Computed values

Within PBEsol, a neutral Y vacancy in Y2Ir3Ga (R-3m) (24-atom cell) (remark: doubtful: the average over energy may be far from the value at the Fermi level itself, and can even change the other way) is found to have a near-Fermi-level density of states (DOS, window half-width ≈ 0.4 eV) of 0.696 states/eV per atom.
Ga2Rh3Mn (#10) was studied in HSE06, where its atomic volume equals 13.7 Å3/atom.
Measurements on Mn5Ge3 (P63/mcm) find a band gap of 0 eV (metallic, no gap). Mn5Ge3 (#229) was studied in HSE06, where its calculated bandgap equals 0.00 eV.
Within r2SCAN, La substituting for Y in Y3In3ZrTe8 (R-3m) (1 in 6) is found to have a unit cell dimension a of 8.734 Å, a unit cell dimension c of 24.13 Å, a ⟨d⟩ from the doped site to its 6 NNs of 3.187 Å and a change in cell volume per atom of 1.371 %.
Within r2SCAN, an Au-on-Pd substitution (12-fold site) in AgPd5Si (#123) (sublattice concentration 1/20) is found to have a near-Fermi-level density of states (DOS, window half-width ≈ 0.4 eV) of 0.424 states/eV per atom.
Within HSE06, the (11-20) surface of BaLa2Pt (R-3m) (6.3 Å film) is found to have a calculated bandgap of 0.00 eV.
A Bi-on-Te substitution (site 1 of 2) in ordered PtS0.75Se0.75Te0.5 (#1) (sublattice concentration 1/4) was studied in MS-B86bl (remark: doubtful: it includes the strain energy of another functional's geometry), where its substitutional energy equals 0.46 eV.
Al6Ni4CoRh (#25) was studied in r2SCAN, where its near-Fermi-level density of states (DOS, window half-width ≈ 0.4 eV) equals 0.399 states/eV per atom, its spin polarization near the Fermi level equals -7.72 % and its largest atomic spin magnetic moment equals 1.099 μ_B.
Pd2Ge3(001) (#62) (d_slab = 12.6 Å) was studied in vdW-DF2, where its near-Fermi-level density of states (DOS, window half-width ≈ 0.2 eV) equals 0.366 states/eV per atom.
Al2RhFe (#123) was studied in PBEsol, where its bulk modulus B_0 equals 203 GPa.
Ga5InTe3Se3 (#8) was studied in rVV10, where its softest optical mode frequency at q = 0 (negative if unstable) equals 40.59 cm⁻¹.
A neutral H interstitial in Au2CuSnTe4 (I-42m) (32-atom cell, from the pure elements) was studied in WC (remark: doubtful: it includes the strain energy of another functional's geometry), where its E_f equals 0.29 eV.
Within r2SCAN, Mn2CuGeO6 (#146) is found to have a calculated bandgap of 0.00 eV.
Within HSE06, NbVO4 (#12) is found to have a largest atomic spin magnetic moment of 1.610 μ_B.
Within evGW0@r2SCAN, In3GaAl4As8 (Pm) is found to have a calculated bandgap of 1.53 eV.
Within PBEsol, Al substituting for Mg in MgPd2Ga (Fm-3m) (1 in 8) is found to have a near-Fermi-level density of states (DOS, window half-width ≈ 0.4 eV) of 0.392 states/eV per atom.
A neutral Fe monovacancy in Zn3FeHf4 (#123) (simulation box of 32 atoms) was studied in r2SCAN, where its near-Fermi-level density of states (DOS, window half-width ≈ 0.4 eV) equals 0.499 states/eV per atom, its spin polarization near the Fermi level equals 12.13 %, its total magnetic moment per cell equals 0.453 μ_B and its largest atomic spin magnetic moment equals 1.578 μ_B.
TaHfSi(100) (#129) (d_slab = 11.3 Å) was studied in r2SCAN, where its near-Fermi-level density of states (DOS, window half-width ≈ 0.2 eV) equals 0.655 states/eV per atom.
A neutral Au vacancy (13-fold site) in Au4Ag3Al (P4/mmm) (32-atom cell) was studied in r2SCAN, where its near-Fermi-level density of states (DOS, window half-width ≈ 0.4 eV) equals 0.279 states/eV per atom.
Cu2NiAlTe4 (I-42m) was studied in PET-OMat-S (machine-learned potential), where its Debye temperature derived from elastic moduli equals 133.3 K.
CrB-type scandium monosilicide (#63) was studied in r2SCAN+rVV10, where its near-Fermi-level density of states (DOS, window half-width ≈ 0.4 eV) equals 0.486 states/eV per atom.
A Rh-on-Mo substitution in rhombohedral moly disulfide (sublattice concentration 1/16) was studied in HSE06+SOC, where its calculated largest E_g near the Fermi energy equals 0.859 eV, its calculated energy gap between occupied and unoccupied states equals 0.859 eV, its total magnetic moment per cell equals 2.982 μ_B, its largest atomic spin magnetic moment equals 0.585 μ_B and its maximum absolute local orbital moment equals 0.044 μ_B.
Within HSE06, Ac2S2Te(10-11) (#164) (d_slab = 11.1 Å) is found to have an avg. NN distance r_NN of 2.938 Å, a film thickness (nucleus to nucleus) of 9.676 Å and a shortest interatomic distance d_min of 2.743 Å.
A neutral interstitial Ar atom in Cu4PdSr2Sb3 (#115) (simulation box of 30 atoms) was studied in r2SCAN, where its near-Fermi-level density of states (DOS, window half-width ≈ 0.4 eV) equals 0.259 states/eV per atom.
Within PBEsol, a neutral Pd monovacancy (site 6 of 6) in InPd3As (#1) (simulation box of 30 atoms) is found to have a mean radial displacement of the defect's first coordination shell (positive outward) of -0.025 Å and a largest displacement of a host atom of 0.220 Å.
In substituting for Si in Ba2Ga3Si (Fmmm) (1 in 4) was studied in PBEsol, where its near-Fermi-level density of states (DOS, window half-width ≈ 0.4 eV) equals 0.556 states/eV per atom.
Within HSE06, AgPd3Te(010) (#11) (d_slab = 9.4 Å) is found to have a calculated bandgap of 0.00 eV.
SnCuRhMg(110) (#216) (d_slab = 8.9 Å) was studied in r2SCAN+SOC, where its near-Fermi-level density of states (DOS, window half-width ≈ 0.2 eV) equals 0.408 states/eV per atom.
MoV2Ge6(001) (#21) (d_slab = 19.7 Å) was studied in BLYP, where its near-Fermi-level density of states (DOS, window half-width ≈ 0.2 eV) equals 0.623 states/eV per atom, its spin polarization near the Fermi level equals -0.14 % and its largest atomic spin magnetic moment equals 1.454 μ_B.
Zn3AuCa(110) (#63) (d_slab = 5.1 Å) was studied in HSE06 (remark: doubtful), where its E_vac − E_F equals 3.64 eV.
Within sX-LDA, PdSrTe(11-20) (#187) (d_slab = 4.6 Å) is found to have a calculated lowest direct bandgap of 1.697 eV.
Within TASK, KLi2Sb (Pmmn) is found to have a calculated lowest direct bandgap of 2.875 eV.